Computed values

| crystal | space group | system | functional | remark | net moment [μB per atom] | experiment |
|---|---|---|---|---|---|---|
| Hf3Mo2CrN6 | P3m1, No. 156 | - | r2SCAN | not the ground state | 0.20 | - |
| Pt3Fe | Pm-3m, No. 221 | at the lattice parameters of Ni3Fe | MS2 | - | 0.93 | unstrained Fe0.25Pt0.75 (alloy, Fm-3m): saturation moment per atom 0.94 μB (4.2 K, magnetization) |
| RhCo2Ni | Pmm2, No. 25 | uniaxially strained by +2.4% along [010] | PBE | - | 1.21 | - |
| Mn3AgN | P-4m2, No. 115 | -1.5% equibiaxial strain in (001) | r2SCAN | - | 0.00 | - |
| Pb2TiMnO6 | P4/mmm, No. 123 | - | PBEsol | - | 0.30 | - |
| MgMnS2 | P-4m2 | - | AM05+U | - | 0.00 | - |
| DyBi2O4Cl | P4/mmm | - | PBE | - | 0.63 | - |
| BaY2MnO5 | I4/mcm, No. 140 | - | r2SCAN | - | 0.00 | - |